First-principles data

| Compound | Space group | Case | Method | Result | observed |
|---|---|---|---|---|---|
| Hf3Sr2BaO9 | P4/mmm | - | LDA | calculated band gap 3.54 eV | - |
| VBiAs2Br2 | Pmm2 | - | optB88-vdW | electronic DOS in a window of about ±0.4 eV centered on the Fermi energy 0.433 states/eV per atom; largest single-site spin moment (m_max) 2.368 μB | - |
| Zn3MgS2Se2 | P3m1 | +2% uniaxial strain along [1-100] | PBEsol | average strain perpendicular to the loading direction -0.603 % | - |
| AlGa5P3As3 | Pm | +2.4% biaxial strain in the (010) plane | PBE | cell volume per atom 23.0 Å^3/atom | - |
| Al5InSb6 | C222 | +1.2% uniaxial strain along [100] | PBEsol | calculated band gap 1.02 eV | - |
| β-SrSi2 | I41/amd | - | revTPSS | electronic DOS in a window of about ±0.2 eV centered on the Fermi energy 0.270 states/eV per atom | - |
| vanadium(IV) sulfide (VS2) | - | two-dimensional crystal, +1.5% uniaxial strain in its plane, at right angles to a shortest lattice vector | SevenNet-0 (machine-learned potential) | strain energy Es 1.143 meV per atom; uniaxial stress (tension positive) 0.825 N/m | - |
| W2MoGe3Si3 | I4mm | -2% biaxial strain in the (001) plane | PBEsol | electronic DOS in a window of about ±0.2 eV centered on the Fermi energy 0.211 states/eV per atom; strain energy Es 17.46 meV per atom; direction-averaged in-plane stress σip (positive for tension) -9.945 GPa | - |
| cubic perovskite yttrium monoaluminate | Pm-3m | at 5 GPa | PBE | cell volume per atom 10.0 Å^3/atom | YAlO3 (P63/mmc) at ambient pressure: volume = 12.34 Å³/atom (diffraction) |
| L10 PdCo | - | - | vdW-DF | electronic DOS in a window of about ±0.2 eV centered on the Fermi energy 1.229 states/eV per atom; mean magnitude of the group velocity on the Fermi surface 3.280 10⁵ m/s; DOS spin polarization near EF -78.51 %; largest single-site spin moment (m_max) 1.847 μB | PdCo (alloy, Fm-3m): ordered moment = 2 μB (for Co, neutron diffuse scattering) |
| Al4PAs2Sb | Pmm2 | +2% biaxial strain in the (001) plane | LDA | electron effective mass 0.26 m_0 | - |
| AuAgSn3 | C2 | +3.6% shear strain between [001] and [010] | PBE | electronic DOS in a window of about ±0.2 eV centered on the Fermi energy 0.372 states/eV per atom | - |
| Zr2CoNiSi4 | Pm | +0.75% biaxial strain in the (001) plane | PBEsol | electronic DOS in a window of about ±0.2 eV centered on the Fermi energy 0.349 states/eV per atom; strain energy Es 1.128 meV per atom; direction-averaged in-plane stress σip (positive for tension) 1.684 GPa | - |
| SnGe3Si2N8 | Pm | -1.6% uniaxial strain along [010] | SevenNet-0 (machine-learned potential) | cell volume per atom 12.5 Å^3/atom | - |
| FeTiCa2O6 | P4/mmm | - | HSE06 | magnetic moment 0.40 Bohr magnetons per atom | - |
| boron nitride (BN) | Fmm2 | -1.5% biaxial strain in the (010) plane | rev-vdW-DF2 | lowest ω_opt(Γ) (< 0 if imaginary) 735.2 cm^-1 | - |